compound; symmetry; system; functional; volume per atom [Å³ per atom]; observed
PbCdTi2; Pmmm, orthorhombic; -; r2SCAN+rVV10; 19.2; -
SnSi2CGe2; Cm, monoclinic; -; PET-OMAD-S (machine-learned potential); 18.6; -
cubic rhenium(VI) oxide; -; -; PET-OMat-S (machine-learned potential); 13.6; volume 13.02 Å³/atom (diffraction)
GaInSeTe; R3m, rhombohedral; -; PET-OMAD-S+D3(BJ) (machine-learned potential); 27.6; -
Al3YO6; C2/m, monoclinic; (001) biaxial strain, ε = -3.6%; PBE; 11.1; -
Sn2SiGeO8; Immm, orthorhombic; (001) biaxial strain, ε = +3%; rigid-ion Morse (force field); 10.9; -
tetragonal Ruddlesden-Popper Sr3Hf2O7; I4/mmm; -; PET-OMat-S (machine-learned potential); 14.9; -
1T-platinum ditelluride; -; -; PBE; 26.7; volume 24.43 Å³/atom (diffraction)